Computed values

EuNi2Ge3 in I4/mmm | PBE+U | lattice constant a: 4.186 Å | lattice constant c: 24.29 Å
tantalum tungsten molybdenum phosphide TaWMoP<sub>3</sub> in Cm | PET-MAD-S 1.6 (machine-learned potential) | formation energy: -0.7 eV atom⁻¹
silica (SiO<sub>2</sub>) in P3<sub>1</sub>21, (0001) plane strained biaxially by +2.4% | LDA | theoretical band gap: 5.6 eV; vs experiment: unstrained SiO2 (hexagonal, P3121): band gap 8.9 eV (direct)
4H-silicon carbide | PBEsol | mean atomic volume: 10 A^3/atom; vs experiment: SiC (51-layer polytype, R3m): volume 10.34 Å³/atom (diffraction)
Al4AsSb3 in P-4m2 | LDA | theoretical direct band gap: 0.783 eV
lanthanum lutetium aluminum oxide LaLuAl<sub>2</sub>O<sub>6</sub> in P4/mmm | LDA (remark: without LO-TO splitting) | highest Γ-point phonon frequency: 853 cm-1
rock-salt CaS in Fm-3m | PBE | static ε<sub>r</sub>: 12; vs experiment: static permittivity 9.3
SnGe3Se3Te in Pm, +1.5% uniaxial strain along [010], other dimensions held | LDA | theoretical band gap: 0.6 eV
zirconium titanium nitride ZrTi<sub>2</sub>N<sub>3</sub> in Cmmm | MS2 | density of electronic states g(E) within roughly 0.4 eV on either side of the Fermi level: 0.393 states/eV per atom
barium aluminum tin oxide BaAl<sub>2</sub>SnO<sub>6</sub> in R32, under an applied pressure of 6 GPa | PBE | relative volume change: -3.880 %
KSbP<sub>2</sub> in Fd-3m | SevenNet-l3i5 (machine-learned potential) | Hill shear modulus: 23.91 GPa | Hill Young's modulus E<sub>H</sub>: 67.17 GPa | C<sub>11</sub>: 134.5 GPa | C<sub>12</sub>: 108.4 GPa | C<sub>44</sub>: 35.79 GPa
wurtzite magnesium telluride, +2.4% axial strain in the [0001] direction | PBE | static ε<sub>r</sub>: 8; vs experiment: unstrained MgTe (β, wurtzite, P63mc): static permittivity 6.1